First-principles data

When the PSb2Y3 (100) surface (I4/mmm, No. 139) (film thickness 8.4 Å) is calculated with HLE17, the work function is 4.45 eV.
We ran SevenNet-0 (machine-learned potential) on the Re_Mn defect in Mn2Ni7Y3 (C2/m, No. 12) (site fraction 1/6) and found that its substitution energy is 0.01 eV.
When the (11-20) surface of Cd3ZnS4 (R3m) (10.1 Å film) is calculated with HISS, the ionisation energy is 6.94 eV.
When the Ga_Sn defect in D019 SnTi3 (P63/mmc, No. 194) (site fraction 1/6) is calculated with r2SCAN, the unit-cell parameter a is 5.860 Å, the unit-cell parameter c is 4.731 Å, the avg. dopant–NN distance (12 neighbors) is 2.870 Å and the change in average atomic volume is -1.512 %.
When the Au_Pd defect (next to 3 Ca and 6 In) in CaInPd (P31m, No. 157) (site fraction 1/9) is calculated with r²SCAN+SOC (remark: doubtful: it includes the strain energy of another functional's geometry), the substitution energy is 0.14 eV.
When the P_S defect (site 1 of 5) in PtS5Se3Sn3 (Pm, No. 6) (site fraction 1/10) is calculated with M11 (remark: doubtful: the moment doesn't fit the electron count, so bands are partly filled on this k-mesh), the calculated max. energy gap near E_F is 0.714 eV, the calculated E_gap (HOMO-LUMO) is 0.000 eV, the net spin magnetisation per cell is 0.750 μ_B and the maximum local spin moment is 0.277 μ_B.
We ran GAM on chalcopyrite silver aluminum diselenide and found that its E_form is -0.28 eV per atom.
We ran r2SCAN on the Bi5Se8 (001) surface (F-43m, No. 216) (film thickness 17.9 Å) and found that its work function is 5.38 eV.
We ran r2SCAN on the (110) surface of wurtzite-derived Mg2SbN3 (Cmc21) (10.2 Å film) and found that its conduction band minimum below the vacuum level is 4.12 eV.
When the (100) surface of Ta3Mo (I4/mmm) (4.6 Å film) is calculated with r2SCAN, the calculated VBM–CBM gap is 0.00 eV.
We ran PBEsol on a neutral He interstitial in Ag2Cu (P4/mmm) (24-atom cell, Ag-rich) and found that its defect formation enthalpy ΔH_f is 3.13 eV.
When a 2D form of 1T-cobalt diselenide (number of layers: 3) is calculated with HSE06, the average DOS within approximately ±0.2 eV of the Fermi level is 0.347 states/eV per atom.
When Cu3Nb2O8 (P-1, No. 2) is calculated with HSE06 (remark: not the ground state), the unit-cell parameter a is 5.188 Å, the length of lattice vector b is 5.453 Å, the unit-cell parameter c is 6.085 Å, the theoretical density is 5.544 g/cm^3, the mean nearest-neighbour (NN) spacing is 1.895 Å and the mean bond length at the Nb site for 6-fold coordination is 2.012 Å. Experiment gives Cu3Nb2O8 (P-1) a = 5.183, b = 5.486, c = 6.014 Å (triclinic, Cu3NbTaO8 type, 300 K, single crystal X-ray diffraction, on the paper's own axes).
We ran PET-OMat-S (machine-learned potential) on ordered Hf0.75Zr0.25TaNb (Cm, No. 8) and found that its B_0 is 139 GPa.
When Pb2CdSnS4 (Pmm2) is calculated with HISS+SOC, the calculated E_gap (HOMO-LUMO) is 0.165 eV.
When ordered In0.6Ga0.4P0.4As0.6 (Cm, No. 8) is calculated with HSE06, the calculated smallest valence-to-conduction band gap at the same k-point is 0.955 eV.